Computed values

At the GFN1-xTB (tight binding) level, wurtzite InP (P63mc) shows a VRH shear modulus G of 25.63 GPa, an E_Hill of 68.27 GPa, a relative energy vs. the sphalerite-type polymorph of 12.61 meV/atom, a polycrystalline Poisson's ratio ν (Hill average) of 0.332, a theoretical Vickers hardness (Hv, empirical model) of 3.870 GPa and a longitudinal wave speed cL in a polycrystal of 4.742 km s⁻¹. Experiment gives InP (F-43m) a shear modulus of 34 GPa, a Poisson's ratio of 0.36 and a longitudinal speed of sound of 5.13 km/s. Experiment gives InP (sphalerite, F-43m) a Knoop hardness of 535 kgf/mm² (H15 load). Experiment gives InP (zincblende, F-43m) a Young's modulus of 92 GPa (single crystal, 300 K, any direction within (111) plane, derived from measured elastic constants, ultrasound velocity).

According to r2SCAN meta-GGA, Mg₂CdCaSe₄ (Cm, monoclinic) has an a of 16.02 Å, a lattice constant b of 4.354 Å, a cell parameter along the c axis of 7.509 Å, a density of 3.696 g/cm3, an average nearest-neighbor distance of 2.612 Å and a β (conventional cell) of 117.5 °.

According to r2SCAN meta-GGA, TeMoO₆ (P2₁/m, monoclinic) (constrained to the WMoO₆ lattice) (remark: doubtful) has a near-Fermi-level density of states (DOS, window half-width ≈ 0.4 eV) of 0.135 states/eV per atom.

According to PBE+D3(BJ), PbSiN₂ (P3m1, trigonal) (-1% biaxial strain parallel to (0001)) has an a of 3.087 Å, a cell parameter along the c axis of 7.124 Å, a density of 7.434 g/cm3, an average nearest-neighbor distance of 1.880 Å, a minimum first-shell coordination distance d_min of Pb of 2.237 Å and a maximum first-shell bond length around lead of 2.237 Å.

At the DFT (PBE) level, WTi₂V₂C₅ (R3m, rhombohedral) (+1.6% biaxial strain parallel to (0001)) shows an average volume per atom of 10.0 Å3/atom.

At the DFT-LDA level, WMo₃Se₃Te₅ (P3m1, trigonal) ([11̄00], [0001] shear strain component = +1.12%) shows a CBM effective mass of 0.47 m0.

According to SCAN, ordered NiGe₀.₂₅Si₀.₇₅ (Pm, monoclinic) (+3% biaxial strain parallel to (001)) has a near-Fermi-level density of states (DOS, window half-width ≈ 0.2 eV) of 0.263 states/eV per atom.

According to PET-OMAD-S (machine-learned potential), HfNb₂Mo₃N₆ (P3m1, trigonal) has an average volume per atom of 10.2 Å3/atom.

According to DFT (PBE), CrB-type SrSi (Cmcm, orthorhombic) has an average volume per atom of 27.8 Å3/atom. When it is measured, the volume is 27.64 Å³/atom (diffraction).

At the GW (G0W0 from PBE) level, HfSiO4 (F-43m) shows a computed Eg of 7.03 eV. In experiments on HfSiO4 (amorphous), the band gap is 6.0 eV.

According to DFT (PBE), HgTiO₃ (R3̄c, rhombohedral) (+2% axial strain in the [11̄00] direction) has a computed Eg of 1.40 eV.

At the DFT (PBEsol) level, Zr₂CS MAX phase (at a pressure of 5 GPa) shows an a of 3.356 Å, a cell parameter along the c axis of 12.02 Å, a density of 6.415 g/cm3, an average nearest-neighbor distance of 2.377 Å, a minimum first-shell coordination distance d_min of C of 2.291 Å and a maximum first-shell bond length around carbon of 2.291 Å. When Zr2CS (MAX phase, P63/mmc) at ambient pressure is measured, a = 3.4, c = 12.13 Å. When Zr2CS (P63/mmc) at ambient pressure is measured, the density is 6.2 g/cm³.